[r2SCAN+rVV10] Cs2CdBr2Cl2 (P21/m): volume = 37.0 Å³ per atom
[DFT (PBE)] FeLa2O5Sr (I4/mcm, No. 140): volume = 15.1 Å³ per atom
[r2SCAN+rVV10] ordered Ba0.5Sr0.5I2 (P2/m, No. 10): density = 4.21 g/cm³, energy above competing phases = 65 meV/atom, cohesive energy = 3.62 eV/atom
[r2SCAN+U+rVV10] CaMn2O4 (Pbcm): density = 4.70 g/cm³, energy above competing phases = -52 meV/atom [measured: density 4.63 g/cm³ (marokite, single crystal, X-ray density)]
[r2SCAN meta-GGA] AsMoSi (P4/nmm, No. 129): formation energy = -0.25 eV per atom
[r2SCAN meta-GGA] AsMn2RbTe (I4mm, No. 107): largest atomic moment = 4.07 μB, magnetisation = 0.00 T, lead of parallel spins over the best other order = -361 meV per magnetic atom
[r2SCAN+rVV10] Cl9Cs3Fe2 (P6_3/mmc, No. 194): largest atomic moment = 3.91 μB, magnetisation = 0.00 T, lead of parallel spins over the best other order = -4 meV per magnetic atom [measured: ordered moment 4.23 μB (hexagonal, for Fe, 1.6 K, powder neutron diffraction)]
[r2SCAN meta-GGA] IrMg2Ru4Si3 (R3m, No. 160): formation energy = -0.54 eV per atom
[r2SCAN+D4] C3H3S2I (P-1, No. 2): formation energy = 0.05 eV per atom
[r2SCAN meta-GGA] AgLaSn (P6_3mc, No. 186): formation energy = -0.72 eV per atom
[r2SCAN meta-GGA] BiPtRb (P2_13, No. 198): density = 8.08 g/cm³, cohesive energy = 3.28 eV/atom, states at Fermi level = 0.22 per eV per atom
[r2SCAN meta-GGA] RhAuCd2H2 (P4/mmm): shear modulus = 31 GPa, Young's modulus = 85 GPa
[r2SCAN+U+rVV10] Cl3TiTl (C2/c, No. 15): formation energy = -1.60 eV per atom
[HSE06 hybrid DFT] Br3CsMg (P6_3/mmc, No. 194): calculated band gap = 5.30 eV
[DFT (PBE)] CaErNi4 (F-43m, No. 216): volume = 15.2 Å³ per atom
[r2SCAN+rVV10] I2Pt (P4_2/m, No. 84): density = 7.25 g/cm³, cohesive energy = 3.11 eV/atom [measured: I2Pt (P21/c): density 7.65 g/cm³; I2Pt (phase not stated): cohesive energy 2.87 eV per atom (heats of formation)]
[HSE06 hybrid DFT] Br6Cs2NaSb (Fm-3m, No. 225): calculated band gap = 3.17 eV
[r2SCAN meta-GGA] MgS2Sc (I4_1/amd, No. 141), spin-unpolarized: formation energy = -1.81 eV per atom
[r2SCAN0] FNa (Pm-3m, No. 221): calculated band gap = 9.87 eV [measured: FNa (phase not stated): band gap 11.5 eV (approximate, exciton absorption not clearly separated, optical absorption)]
[DFT (PBE)] O3Sb2 (Ama2, No. 40): density = 4.31 g/cm³, energy above competing phases = 6 meV/atom, cohesive energy = 4.23 eV/atom [measured: O3Sb2 (phase not stated): cohesive energy 4.14 eV per atom (heats of formation); O3Sb2 (valentinite, Pccn): density 5.76 g/cm³ (298 K)]
[r2SCAN meta-GGA] Y3HgN (Pm-3m): bulk modulus = 94 GPa
[HSE06 hybrid DFT] BiLaTe (P4/nmm, No. 129): calculated band gap = 0.00 eV
[r2SCAN with independent particles and HSE06's gap] N3TaZr (Pnma, No. 62), gap: HSE06, wavelength: 589, thickness: 500: spread of the onset of absorption between polarisations = 0.26 eV, absorption coefficient at 589 nm = 0.14 per μm, limiting solar efficiency of a film 500 nm thick = 15.0 %, electronic permittivity by independent particles = 10.23
[r2SCAN meta-GGA] O6SrU2 (Immm, No. 71) (remark: the magnetic order is undecided): largest atomic moment = 0.91 μB, magnetisation = 0.00 T, lead of parallel spins over the best other order = -1 meV per magnetic atom
[r2SCAN+rVV10] CrF2 (P42/mnm): density = 3.69 g/cm³, energy above competing phases = 126 meV/atom, cohesive energy = 4.50 eV/atom [measured: CrF2 (P21/c): cohesive energy 4.75 eV per atom (heats of formation); CrF2 (monoclinic, P21/c): density 3.79 g/cm³]
[DD-r2SCANH with spin-orbit coupling] O2S3Sb2Sr2 (P-1, No. 2): calculated band gap = 2.32 eV [measured: O2S3Sb2Sr2 (P21/c): band gap 2.44 eV (powder, diffuse reflectance)]
[r2SCAN meta-GGA] RbNpF6 (Fm-3m): formation energy = -3.52 eV per atom
[r2SCAN+U] Cl3Fe (R-3c, No. 167): largest altermagnetic splitting = 0.24 eV, lead of the best altermagnetic order over the best other = 36.2 meV per magnetic atom
[r2SCAN meta-GGA] LaS6Sc3 (C2/m, No. 12): volume = 24.3 Å³ per atom
[HSE06 hybrid DFT] AgCs2CuF8 (Immm, No. 71): calculated band gap = 3.65 eV
[r2SCAN meta-GGA] HgO4Sc2 (C2/m, No. 12): calculated least direct gap = 3.31 eV
[r2SCAN meta-GGA] AsMn2TeTl (P4mm, No. 99): formation energy = -0.42 eV per atom